First-principles data

| compound | space group | system | method | result | observed |
|---|---|---|---|---|---|
| Br$_{3}$Cl | P$\bar{1}$, No. 2 | - | HSE06 | computed least direct gap 2.93 eV | - |
| Sc$_{2}$AsSe | P6$_{3}$/mmc, No. 194 | - | r2SCAN+rVV10 | shear modulus 61 GPa; Young's modulus 149 GPa | - |
| NaIO3 | R3m | - | HSE06 | computed least direct gap 3.47 eV | - |
| Ba$_{2}$PbO$_{3}$ (011) | P2$_{1}$/c, No. 14 | - | r2SCAN | surface energy 0.33 J/m² | - |
| Mn3PaO6 | P1 | - | r2SCAN | bulk modulus 121 GPa | - |
| BiIn$_{3}$Te$_{2}$ | I4/mmm, No. 139 | - | r2SCAN+rVV10 | density 7.51 g/cm³; energy above competing phases 30 meV/atom; cohesive energy 2.86 eV/atom; states at Fermi level 0.33 per eV per atom | - |
| BFe<sub>4</sub>Tm | P6/mmm, No. 191 | - | r2SCAN | energy of formation -0.20 eV per atom | - |
| LiLaO$_{2}$ | P2$_{1}$/c, No. 14 | - | r2SCAN | volume 13.1 Å³ per atom | - |
| BiScSe$_{3}$ | Pnma, No. 62 | - | Slack's formula on rev-vdW-DF2's elastic constants | lattice thermal conductivity at 300 K by Slack's formula 0.8 W/(m K) | - |
| Ca2Pt2Ge | C2/c | - | r2SCAN | volume 21.0 Å³ per atom | - |
| TiFeAs | Pnma, No. 62 | - | r2SCAN | net moment 0.00 μB per atom | - |
| Gd2S3-type yttrium oxide | - | - | r2SCAN | bulk modulus 156 GPa | Y2O3 (Ia-3): bulk modulus = 149.5 GPa (single crystal, Brillouin scattering) |
| NdFeAl$_{4}$ | Pmma, No. 51 | - | r2SCAN | energy of formation -0.39 eV per atom | - |
| Zr3SnO8 | P1 | (-111) surface | r2SCAN | surface energy 1.29 J/m² | - |
| AlSbO3 | R-3 | - | diffusion Monte Carlo on cohesion (with LDA's fixed nodes, against r2SCAN+rVV10) | correction by diffusion Monte Carlo to the cohesive energy -0.14 eV per atom | - |
| MgCoAs2O7 | P21/c | - | r2SCAN+U | shear modulus 49 GPa; Young's modulus 127 GPa | - |
| CsCO2F | P21/m | - | HSE06 | computed band gap 6.84 eV | - |
| Cs$_{2}$PBr$_{5}$ | I4mm, No. 107 | - | r2SCAN | net moment 0.00 μB per atom | - |
| NaLuTi$_{2}$O$_{6}$ | Pmn2$_{1}$, No. 31 | - | HSE06 | computed least direct gap 4.16 eV | - |
| Co$_{5}$GaS$_{8}$ (100) | F$\bar{4}$3m, No. 216 | - | r2SCAN | surface energy 0.79 J/m² | - |
| NaCl-type calcium telluride | - | - | r2SCAN+rVV10 | shear modulus 27.4 GPa; Young's modulus 67.4 GPa | - |
| Ca$_{2}$(O$_{2}$)F$_{2}$ | P$\bar{3}$m1, No. 164 | - | r2SCAN+rVV10 | net moment 0.00 μB per atom | - |
| Ba$_{2}$SnS$_{4}$ | P2$_{1}$/c, No. 14 | - | HSE06 | computed least direct gap 3.06 eV; density 4.22 g/cm³; energy above competing phases -8 meV/atom | density = 4.24 g/cm³ (α, monoclinic, calculated from lattice parameters, X-ray) |
| Tb2Rh3Ga5 | Ibam | (010) surface | r2SCAN | surface energy 1.45 J/m² | - |
| CaAgSb | P6$_{3}$/mmc, No. 194 | - | r2SCAN+rVV10 | shear modulus 30.6 GPa; Young's modulus 77.2 GPa | - |
| Sr2AlNbO6 | Fm-3m | - | HSE06 | computed band gap 4.52 eV | - |
| K$_{4}$Mg$_{3}$H$_{10}$ | I4/mmm, No. 139 | - | r2SCAN | volume 13.9 Å³ per atom | - |
| LaAsTe$_{3}$ | Pna2$_{1}$, No. 33 | - | r2SCAN | shear modulus 14 GPa; Young's modulus 37 GPa | - |
| zinc-blende aluminum phosphide | F$\bar{4}$3m, No. 216 | - | GW (G0W0@HSE06) | computed band gap 2.85 eV | band gap = 2.42 eV (zincblende, 300 K, indirect) |
| Ti2GaC MAX phase | P63/mmc | (0001) surface | r2SCAN | surface energy 2.27 J/m² | - |
| FeVMoO$_{7}$ | P$\bar{1}$, No. 2 | - | r2SCAN+U | bulk modulus 77 GPa | - |
| CdBe$_{2}$Se$_{3}$ | Cc, No. 9 | - | r2SCAN+rVV10 | energy of formation -0.83 eV per atom | - |